First-principles data

AgTlTe in Pnma by DFT (PBEsol) → Debye temperature (elastic) 129.3 K
HfTi$_2$NbSi$_8$ in Amm2, under biaxial strain of +4.5% in the (001) plane, other dimensions fixed by DFT-LDA → density of electronic states g(E) within roughly 0.4 eV on either side of the Fermi level 0.392 states/eV per atom
PtPdSi$_2$ in Pmn2$_1$, P = 6 GPa by r2SCAN meta-GGA → V/N 14.5 Å³/atom
ordered Ge$_{0.875}$Si$_{0.125}$ in Pmm2, (100)-plane biaxial strain: +1.5% by GFN1-xTB (tight binding) → lowest zone-center optical phonon frequency (negative if imaginary) 62.86 cm-1
ordered Ga$_{0.5}$Al$_{0.5}$N in P3m1 by DFT (PBE) → theoretical smallest direct gap 2.779 eV
H$_2$PbRu$_2$As$_2$O$_{10}$ in C2/m by DFT (PBE) (remark: not the ground state) → crystal density 5.722 g/cm3, average nearest-neighbor distance 1.650 Å, unit-cell parameter a 9.401 Å, unit cell dimension b 6.492 Å, c-axis lattice parameter 7.632 Å, conventional unit cell angle β 116.0 deg
In$_5$P$_2$As$_2$Sb in I$\bar{4}$m2 by DFT (PBE) → V/N 29.8 Å³/atom
praseodymium nitride in Fm$\bar{3}$m, (001)-plane biaxial strain: +1% by SevenNet-0 (machine-learned potential) (remark: without LO-TO splitting) → ω$_{max}$(Γ) 186 cm-1
Ge2NF in Pmn21 by DFT-LDA (remark: doubtful; without LO-TO splitting) → ω$_{max}$(Γ) 604 cm-1
Sr2TiVO6 in P4/mmm, +2.25% shear strain between [100] and [001] by r2SCAN meta-GGA → magnetization M 0.10 Bohr magnetons per atom
Ba2ZrTiO6 in Fm-3m, +1% uniaxial strain along [001], other dimensions held by PET-MAD-S 1.6 (machine-learned potential) → strain energy E$_s$ 1.289 meV/atom, uniaxial normal stress (compression negative) 2.927 GPa
hexagonal tungsten disilicide, (0001)-plane biaxial strain: +2.4% by HSEsol → theoretical smallest direct gap 0.916 eV
Zr$_4$IrCu$_3$ in P4/mmm by RPBE → formation energy per atom -0.30 eV/atom
AgGa in Pm-3m by PET-MAD-S 1.6 (machine-learned potential) → V/N 17.4 Å³/atom; vs experiment: volume = 15.94 Å³/atom (diffraction)
PdCoSe$_2$ in R$\bar{3}$m, (0001)-plane biaxial strain: +2.4% by PET-OMat-S (machine-learned potential) → V/N 19.2 Å³/atom
PdPtCu6 in Fm-3m by PET-OMat-S (machine-learned potential) → formation energy per atom -0.13 eV/atom
Sc$_2$Ge$_2$Te$_5$ in P$\bar{3}$m1, uniaxially strained by -0.5% along [1$\bar{1}$00] by rev-vdW-DF2 → average transverse strain 0.117 %
Cr$_2$OSI$_2$ in Pmm2, P = 2 GPa by r2SCAN+rVV10 → V/N 22.0 Å³/atom
2H-silicon carbide in P6$_3$mc, initial structure: wurtzite by PET-OMat-S (machine-learned potential) → structural energy difference relative to the R3m form 4.90 meV/atom
ordered ZnS$_{0.5}$Se$_{0.5}$ in P$\bar{4}$m2, (001)-plane biaxial strain: +1.5% by DFT (PBE) → V/N 22.1 Å³/atom
vanadium monosulfide in Cmcm, at the lattice parameters of VSe by DFT (PBEsol) → maximum site-projected spin moment 2.049 Bohr magnetons
Zr2SiGeTe8 in Pmmm by r2SCAN meta-GGA → formation energy per atom -0.30 eV/atom
Ge$_2$SiC in Pmm2 by PW91 → theoretical VBM–CBM gap 0.00 eV
W$_2$Mo$_2$S$_7$Te in P3m1, (0001)-plane biaxial strain: +1.5% by PBE+D3(BJ) → unit-cell parameter a 3.238 Å, c-axis lattice parameter 24.51 Å, crystal density 6.801 g/cm3, average nearest-neighbor distance 2.443 Å, d$_{min}$(W–first shell) 2.425 Å, distance from W to its farthest first-shell neighbor 2.426 Å